[DFT-HSE06] CoPTe (P2_13): calculated direct band gap = 1.40 eV
[HSE06+D3] Ca2Bi2TeI2 (R-3m): volume per atom = 35.1 Å³/atom
[DFT-r2SCAN] Be2Si (Fm-3m): compression modulus = 101 GPa
[DFT-HSE06] triclinic BiNbO4: calculated electronic band gap = 3.85 eV [measured: optical gap = 3.36 eV (at an unstated temperature, by diffuse reflectance, on a polycrystal)]